Computed values

Q: What does DFT-PBEsol give for Al substituting for Ga in SrZn3Ga [I4mm] (1 in 5)?
A: The ΔE_sub is 0.42 eV.

Task: estimate the PBEsol+U result for the L21 TmPd2Sn(110) surface (thickness t = 4.7 Å).
Answer: electronic density of states near the Fermi level (within about 0.2 eV) 0.540 states/eV per atom, spin polarisation in the vicinity of the Fermi level -3.02 % and largest on-site spin moment 1.016 Bohr magnetons

Q: What does GAM give for the Bi1 K1 Se1 Te1(11-20) surface [#160] (thickness t = 4.4 Å)?
A: The ionization energy is 4.42 eV.

When Ni1 Sn1 (phase not stated) is measured, the formation enthalpy is -62.7 kJ/mol (298 K).
Q: What does r2SCAN+rVV10 give for Ni1 Sn1 [#194]?
A: The ΔH_f is -0.24 eV atom⁻¹.

Q: What does r2SCAN+rVV10 give for a neutral native Y interstitial (Y_i) in C1 Ge3 Te4 Y8 [#166] (32 atoms per supercell) (remark: doubtful: the moment doesn't fit the electron count, so bands are partly filled on this k-mesh)?
A: The calculated highest occupied to lowest unoccupied eigenvalue gap is 0.000 eV.

Task: estimate the optB88-vdW result for the (100) surface of Pt2CuAl [I4/mmm] (6.0 Å film).
Answer: electronic density of states near the Fermi level (within about 0.2 eV) 0.374 states/eV per atom

Q: What does DFT (LDA) give for Mg9AgIn2 [P4/mmm]?
A: The electronic density of states near the Fermi level (within about 0.4 eV) is 0.391 states/eV per atom.

Q: What does DFT-PBEsol give for a Nb dopant on a Co site (Nb_Co) in Al1 Co1 Mn2 [#216] (1 in every 8 substituted) (remark: doubtful)?
A: The net spin magnetic moment per cell is 12.09 Bohr magnetons and the largest on-site spin moment is 2.463 Bohr magnetons.

Q: What does vdW-DF2 give for the Ag2 Br4 Pb1(110) surface [#12] (thickness t = 12.7 Å)?
A: The ionization energy is 6.62 eV.

Task: estimate the DFT-PBEsol result for the Al2 C1(11-20) surface [#164] (thickness t = 6.2 Å).
Answer: electronic density of states near the Fermi level (within about 0.2 eV) 0.216 states/eV per atom

Q: What does DFT-HSE06 give for a neutral missing O atom (v_O) (next to 4 Li and 2 Np) in Li4 Np1 O5 [#87] (30 atoms per supercell)?
A: The calculated highest occupied to lowest unoccupied eigenvalue gap is 1.294 eV, the net spin magnetic moment per cell is 5 Bohr magnetons and the largest on-site spin moment is 2.059 Bohr magnetons.

Q: What does r2SCAN+SOC give for a neutral missing Ga atom (v_Ga) (4-fold site) in Ba6 Ga5 O1 [#167] (24 atoms per supercell) (remark: doubtful: the average over energy may be far from the value at the Fermi level itself, and can even change the other way)?
A: The electronic density of states near the Fermi level (within about 0.4 eV) is 0.560 states/eV per atom.

Q: What does DFT-r2SCAN give for a Rh dopant on a Zn site (Rh_Zn) in Te1 Zn1 (1 in every 16 substituted)?
A: The ΔE_sub is 1.94 eV.

Q: What does r2SCAN+D3(BJ) give for a neutral Zn vacancy in ZnTa2N4 [Fd-3m] (28-atom cell, from the pure elements)?
A: The energy of formation is 5.30 eV.

Q: What does DFT-PBEsol give for neutral interstitial H (H_i) in Co4 Nb1 W1 [#164] (relative to the pure elements, supercell of 36 atoms)?
A: The energy of formation is 0.09 eV.

Task: estimate the MACE-MPA-0 (machine-learned potential) result for Cr12 Ga1 Sn2 [#87].
Answer: C44 92.56 GPa, max. Γ phonon freq. (computed cell) 244.6 cm-1, ΔH_mix relative to Cr4Sn (I4/m) and Cr4Ga (I4/m) 6.409 meV/atom, Voigt-Reuss-Hill Poisson ratio ν_VRH 0.286, v_L (polycrystal) 5.910 km s⁻¹ and transverse elastic wave velocity in the polycrystal 3.235 km s⁻¹

Task: estimate the r2SCAN+rVV10+SOC result for a neutral Rh antisite on the vanadium site (Rh_V) (next to 8 V) in Rh1 V8 [#139] (27 atoms per supercell).
Answer: electronic density of states near the Fermi level (within about 0.4 eV) 0.955 states/eV per atom

Q: What does DFT-HSE06 give for neutral interstitial C (C_i) in Ni6 P4 Sc1 [#187] (33 atoms per supercell)?
A: The electronic density of states near the Fermi level (within about 0.4 eV) is 0.268 states/eV per atom.

Q: What does DFT-r2SCAN give for Cu3 Sc2 [#139]?
A: The C33 is 143.3 GPa, the C44 is 51.04 GPa, the Voigt-Reuss-Hill Poisson ratio ν_VRH is 0.326, the v_L (polycrystal) is 5.181 km s⁻¹, the transverse elastic wave velocity in the polycrystal is 2.635 km s⁻¹ and the Debye temperature from elastic wave velocities is 350.9 K.

Q: What does SCAN0 give for a neutral missing Zr atom (v_Zr) (site 2 of 2) in O9 Pb3 Ti1 Zr2 [#156] (30 atoms per supercell) (remark: doubtful: the moment doesn't fit the electron count, so bands are partly filled on this k-mesh)?
A: The calculated largest spacing between adjacent energy levels near the Fermi level is 0.956 eV, the calculated highest occupied to lowest unoccupied eigenvalue gap is 0.000 eV, the net spin magnetic moment per cell is 3.5 Bohr magnetons and the largest on-site spin moment is 0.933 Bohr magnetons.

Task: estimate the DFT-r2SCAN result for a Ba dopant on a La site (Ba_La) in La2 Na1 O6 Ru1 [#14] (1 in every 8 substituted) (remark: not the ground state).
Answer: length of lattice vector a 5.638 Å, lattice parameter b 5.911 Å, c-axis lattice parameter 9.823 Å, ⟨d_NN⟩ (dopant site, 8-fold coordination) 2.753 Å and atomic volume change ΔΩ/Ω_0 0.815 %

Task: estimate the PET-OMAD-S (machine-learned potential) result for Mg2AlGa3Ge2N8 [Cm].
Answer: ΔH_f -0.64 eV atom⁻¹

Task: estimate the DFT-r2SCAN result for Ga3AlN3As [Pm].
Answer: length of lattice vector a 8.025 Å, lattice parameter b 3.343 Å and c-axis lattice parameter 8.059 Å

Q: What does DFT-r2SCAN give for Sb substituting for Zn (site 5 of 5) in Mg3Zn5S5Te3 [P3m1] (1 in 15)?
A: The length of lattice vector a is 4.060 Å, the c-axis lattice parameter is 27.26 Å, the ⟨d_NN⟩ (dopant site, 4-fold coordination) is 3.001 Å and the atomic volume change ΔΩ/Ω_0 is 0.726 %.

Q: What does DFT-HSE06 give for a Cr dopant on a Si site (Cr_Si) in wurtzite-derived BeSiN2 (1 in every 8 substituted)?
A: The ΔE_sub is 3.26 eV.

When undoped Bi2Se2Te (alloy, R-3m) is measured, the band gap is 0.25 eV (ARPES at 10-80 K).
Task: estimate the rev-vdW-DF2 result for a Lu dopant on a Bi site (Lu_Bi) in skippenite (Bi2Se2Te) (doped with 12.5% lutetium).
Answer: calculated largest spacing between adjacent energy levels near the Fermi level 0.875 eV and calculated highest occupied to lowest unoccupied eigenvalue gap 0.875 eV

Q: What does r2SCAN+rVV10 give for a C dopant on a B site (C_B) in B6 Nb1 Sc2 [#191] (doped with 8.33% carbon) (remark: doubtful: the average over energy may be far from the value at the Fermi level itself, and can even change the other way)?
A: The electronic density of states near the Fermi level (within about 0.4 eV) is 0.112 states/eV per atom.

Task: estimate the SevenNet-l3i5 (machine-learned potential) result for an Al dopant on a Sn site (Al_Sn) in Bi1 Pd9 Sn2 [#123] (1 in every 4 substituted).
Answer: ΔE_sub -0.46 eV

Q: What does DFT-HSE06 give for a Mo dopant on a Nb site (Mo_Nb) in I3 Nb1 O1 [#5] (1 in every 6 substituted) (remark: doubtful: the result may have an error that comes from the set-up or the analysis)?
A: The largest on-site spin moment is 0.495 Bohr magnetons.

Task: estimate the DFT-PBEsol result for Mg4Pt2GaGe [P-6m2] (remark: without LO-TO splitting).
Answer: highest phonon wavenumber at q = 0 (without LO–TO splitting) 329 cm-1

Task: estimate the DFT-HSE06 result for a neutral Ru interstitial in Ca2RuIr3Si4 [P-4m2] (40-atom cell, from the pure elements) (remark: doubtful: it includes the strain energy of another functional's geometry).
Answer: energy of formation 2.63 eV

Q: What does DFT-PBEsol give for Ge1 Rh6 Sn2 Ti3 [#71]?
A: The v_L (polycrystal) is 5.582 km s⁻¹, the transverse elastic wave velocity in the polycrystal is 2.774 km s⁻¹ and the Debye temperature from elastic wave velocities is 377.4 K.